crystal  space group  system  functional  remark  ionization potential [eV]  measured
hafnium zirconium sulfide Hf4ZrS10  -  nanosheet  TPSS  -  6.40  -
Cd2AsCl(11-20) surface  P3m1, #156  d_slab = 8.8 Å  GGA-PBEsol  -  5.18  -
CdSiP2  -  slab model of the (11-20) surface, ~8 Å thick, indexed on the ordered crystal's axes, outermost P replaced by As  AM05  -  4.91  -
Na5Cl3I2(100) surface  C2/m, #12  d_slab = 12.3 Å  HSE06@PBE  -  7.32  -
sodium manganese chloride Na2MnCl4  Pbam, #55  (010)-oriented surface, d_slab = 5.9 Å  revPBE  -  5.09  -
cadmium telluride CdTe  -  slab model of the (10-10) surface, approximately 12 Å thick  HSE06@PBE  -  5.67  -
tetragonal SrTiO3  I4/mcm  (100) surface, 10.9 Å film  GGA-PBE  -  6.39  SrTiO3 (cubic perovskite, Pm-3m): ionisation energy 7.5 eV ((001) face, photoelectron spectroscopy)
gallium aluminum nitride Ga3AlN4  P3m1, #156  (11-20)-oriented surface, d_slab = 7.9 Å  GGA-PBEsol  -  5.80  -
Hg2P3Cl(001) surface  C2/c, #15  d_slab = 11.2 Å  GGA-PBEsol  -  5.16  -
Hf2SSe3  Pm  sheet, 3 layers  LDA  doubtful  5.86  -
cuprite Cu2O(111) surface  -  d_slab = 7.3 Å  HSE03  -  5.62  ionisation energy 5.78 eV ((111) face, 90 K, 6 eV laser photoemission)
ferroelectric orthorhombic HfO2(100) surface  -  d_slab = 5.3 Å  LDA  -  7.44  -
indium gallium oxide InGaO3  -  slab model of the (100) surface, ~13 Å thick, indexed on the ordered crystal's axes, outermost In replaced by Al  HSE06@PBE  -  7.88  -
MgGeN2  P3m1  (11-20) surface, 4.8 Å film  HSE  -  6.01  -
cubic InN(110) surface  -  d_slab = 10.6 Å  r²SCAN  -  5.33  -
strontium zirconium titanium oxide Sr2ZrTiO6  I4/m, #87  (100)-oriented surface, d_slab = 11.2 Å  GGA-PBE  -  6.11  -
scheelite-type PbWO4  I41/a  (001) surface, 6.0 Å film  GGA-PBE  -  7.20  -
GaP  R-3m  (0001) surface, 6.4 Å film  PBEsol+SOC  -  4.94  GaP (F-43m): ionisation energy 5.86 eV
zinc-blende GaAs  F-43m  (110) surface, 4.0 Å film  PBEsol+D3  -  5.08  ionisation energy 5.47 eV ((110) face, 300 K, photoelectric threshold)
SnGe4Si(11-20) surface  P3m1, #156  film thickness: 4.1 Å, termination: H  rev-vdW-DF2  -  5.11  -
TiGeO4(001) surface  I4_1/a, #88  d_slab = 5.1 Å  LDA+U  -  7.79  -
In2Al3P3As2(11-20) surface  R3m, #160  d_slab = 4.0 Å  GGA-PBEsol  -  5.64  -
Cs2SiF6(110) surface  Fm-3m, #225  d_slab = 9.4 Å  HSE06@PBE  -  9.69  -
gallium selenide GaSe  -  nanosheet  revPBE+D3(BJ)  -  5.74  -
AsGaSe2Te  Cm, #8  nanosheet, number of layers: 1  HSE  doubtful  5.56  -
InGa2PAs2(11-20) surface  P3m1, #156  d_slab = 6.1 Å  HSE  -  5.53  -
SbAsN2  -  sheet  LDA  doubtful: it relaxed to a cell whose proportions differ from the given one's by over 8%  5.03  -
ScAlO3  R-3  (11-20) surface, 10.0 Å film  LDA  -  6.66  -
chalcopyrite CuAlTe2(110) surface  -  d_slab = 8.6 Å  revPBE+D3(BJ)  -  4.93  -
rock-salt RbF  Fm-3m  (001) surface, 23.0 Å film  r²SCAN  -  6.06  -
cadmium sulfide CdS  -  slab model of the (11-20) surface, approximately 8 Å thick  HSE06@PBE  -  6.80  -
orthorhombic InS  Pnnm  (001) surface, 3.9 Å film  LDA  -  5.61  -